Computed values

## Pd3Ge [Pnma], (010) surface, 7.8 Å film
r2SCAN results
work function: 4.4 eV

## MgLa2Co2 [Immm], (010)-oriented surface, 5.7 Å thick layer
PBEsol results
density of states within about 0.2 eV of the Fermi energy: 0.820 states/eV per atom

## NaSr2InBr6 [R3], neutral Sr vacancy (site 2 of 2), 30-atom cell
DSH results
remark: doubtful
calculated largest gap near E_F: 2.398 eV

## NbRhNi [Amm2], (100)-oriented surface, 9.6 Å thick layer
r2SCAN results
work function: 4.4 eV

## Sc7Hf2 [P-31m], neutral interstitial hydrogen atom (H_i), 27-atom simulation cell, Sc-rich chemical potentials
r2SCAN+SOC results
E_f: -0.9 eV

## Mg2AgPd3Zn2 [Fmmm]
HSE06 results
remark: doubtful: it relaxed to a cell whose proportions differ from the given one's by over 8%
density of states within about 0.4 eV of the Fermi energy: 0.285 states/eV per atom
ω_max(Γ) of the simulation cell: 293.2 cm^-1
alloy formation enthalpy from the P4/mmm parent compounds MgAg2Zn and MgPd2Zn: 19.29 meV per atom

## yttrium(III) bromide [R-3], 2D sheet, 2L
r2SCAN+D3(BJ) results
CBM depth below vacuum: 3.3 eV

## NiCu5Al4 [Cm], neutral aluminum antisite on the copper site (Al_Cu) (next to 6 Al, 4 Cu and 2 Ni), pure-element reservoirs, 30-atom supercell
r2SCAN results
E_f: 0.1 eV

## MnCoPtNi [Pmmm], Al substituting for Pt, 1 in 8
r2SCAN results
lattice constant a: 3.718 Å
lattice parameter b: 3.647 Å
unit-cell edge length c: 3.749 Å
average of the 12 shortest interatomic distances from the doping site: 2.601 Å
ΔV_atom/V_atom: -1.383 %

## AgAlSnTe4 [I-4]
PBEsol+D3(BJ) results
calculated largest gap near E_F: 0.343 eV
calculated E_LUMO − E_HOMO: 0.343 eV

## CaAgAl6 [P4/mmm], neutral aluminum monovacancy (V_Al) (4-fold site), pure-element reservoirs, 32-atom supercell
PET-OMAD-S (machine-learned potential) results
E_f: 1.0 eV

## BeHgS2 [P-4m2], B substituting for Be, 1 in 8
r2SCAN results
substitution energy E_sub: 3.4 eV

## lanthanum titanium trioxide [C2/m], (001)-oriented surface, 11.7 Å thick layer
PBEsol results
valence band maximum below the vacuum level: 2.6 eV

## LaRhGeO [P4/nmm], (100)-oriented surface, 6.2 Å thick layer
HSE06 results
calculated energy gap: 0.0 eV

## Fe4RhPt [F-43m], neutral rhodium monovacancy (V_Rh), pure-element reservoirs, 24-atom supercell
vdW-DF-cx results
remark: doubtful: it includes the strain energy of another functional's geometry
E_f: 2.8 eV

## Sc5Al3N8 [P-4], phosphorus-for-nitrogen substitution (P_N) (next to 2 Al and 2 Sc), sublattice concentration 1/16
HSE06 results
calculated largest gap near E_F: 2.965 eV
calculated E_LUMO − E_HOMO: 2.965 eV

## CdGaAsS [R3m], (11-20)-oriented surface, 12.1 Å thick layer
HSE06 results
surface energy per unit area: 0.5 J m-2

## Au3Ag2 [I4/mmm], (110) surface, 8.1 Å film
r2SCAN+SOC results
work function: 4.7 eV

## Mn4GaGe3 [R3], neutral Ge vacancy, 32-atom cell, from the pure elements
LDA results
remark: doubtful: it includes the strain energy of another functional's geometry
E_f: 2.7 eV

## Mn3Sn [P6_3/mmc]
r2SCAN results
density of states within about 0.2 eV of the Fermi energy: 0.911 states/eV per atom
spin polarisation in the vicinity of the Fermi level: -20.34 %
largest local magnetic moment (spin contribution): 2.851 μB
observed: ordered moment = 3 μB (for Mn, by neutron diffraction)

## SrAl2Te4, slab model of the (100) surface, ~12 Å thick, indexed on the ordered crystal's axes, outermost Te replaced by Se
PBEsol results
average nearest-neighbor distance ⟨d_NN⟩: 2.659 Å
thickness excluding van der Waals radii: 10.70 Å
first-neighbor distance from a substitutional site to the film's host atoms: 2.406 Å

## barium gallate [Fd-3m]
r2SCAN results
hole effective mass (harmonic mean over directions): 1.867 m_e
polycrystalline shear modulus in the Voigt-Reuss-Hill approximation: 19.37 GPa
isotropic Young's modulus in the Voigt–Reuss–Hill (VRH) scheme: 55.56 GPa
single-crystal elastic constant C11: 145.7 GPa
single-crystal elastic constant C12: 138.3 GPa
single-crystal elastic constant C44: 48.29 GPa

## NaH3ZnO3 [P42bc], (110) surface, 7.6 Å film
HSE06 results
valence band maximum below the vacuum level: 7.4 eV

## US2O9 [P-1], neutral oxygen monovacancy (V_O) (site 4 of 9), 24 atoms/cell
PBEsol results
average outward relaxation of the first-neighbor shell around the defect: -0.099 Å
maximum atomic displacement in the host lattice: 0.319 Å